Within PET-OMat-S+D3(BJ) (machine-learned potential), monoclinic bismuth selenide (Bi2Se3) (P21/m, no. 11) is found to have an atomic volume of 29.7 Å³ per atom. In experiments on Bi2Se3 (R-3m), the volume is 28.38 Å³/atom (diffraction).
Cd3HgSeS3 (P1) was studied in DFT-HSE06, where its ΔE relative to the Amm2 configuration equals 2.224 meV/atom.